We ran r²SCAN on HNiOCl (space group Cm) (spins parallel) and found that its magnetic moment per atom is 0.50 Bohr magnetons per atom.
We ran r²SCAN on Ti2Ir (space group Fd-3m) (+2.4% biaxial strain in the (111) plane, other dimensions held) and found that its DOS within ~0.4 eV of E_F is 1.109 states/eV per atom, its E_strained − E_unstrained is 20.94 meV per atom and its average of the two in-plane principal stresses (tension taken as positive) is 8.571 GPa.
We ran GGA-PBEsol on SrAuSe2 (space group C2/m) (remark: doubtful: the cells may differ in a second way, such as a distortion that only some of them made, so their differences needn't come from the stated change) and found that its minimum optical phonon frequency ω_min at the Γ point (imaginary modes negative) is 44.56 cm-1.
We ran GGA-PBEsol on BaSmFe2O5 (space group P4/mmm) and found that its volume is 12.2 A^3/atom.
We ran r²SCAN+SOC on La3Pt3InGaSn (space group Pm) (-1.5% biaxial strain in the (100) plane) and found that its DOS within ~0.2 eV of E_F is 0.558 states/eV per atom.
We ran HSE on BeCuGaSe3 (space group Cc) (+1% biaxial strain in the (001) plane) and found that its distance from beryllium to the furthest atom in its first coordination sphere is 2.302 angstrom and its strain perpendicular to the (001) plane is -0.543 %.
We ran GGA-PBEsol on sphalerite zinc telluride and found that its volume is 27.8 A^3/atom. When it is measured, the volume is 28.08 Å³/atom (diffraction).
When Ta2SnTe6 (space group C2/m) is calculated with optB86b-vdW, the DOS within ~0.2 eV of E_F is 0.485 states/eV per atom.
When BaAs (space group P63/mmc) is calculated with r²SCAN, the DOS within ~0.2 eV of E_F is 0.643 states/eV per atom and the ⟨v_F⟩ is 3.253 10⁵ m/s.
When Ti2MoGe2 (space group P4/mbm) is calculated with PET-OMAD-S (machine-learned potential), the bulk modulus B_0 is 162 GPa.
When Hf4ZrN4 (space group I4/m) (-1% biaxial strain in the (001) plane) is calculated with GGA-PBEsol (remark: doubtful: the average over energy may be far from the value at the Fermi level itself, and can even change the other way), the DOS within ~0.2 eV of E_F is 0.431 states/eV per atom.
When Ir2Pt2Cu3 (space group C2/m) is calculated with vdW-DF, the DOS within ~0.2 eV of E_F is 0.926 states/eV per atom.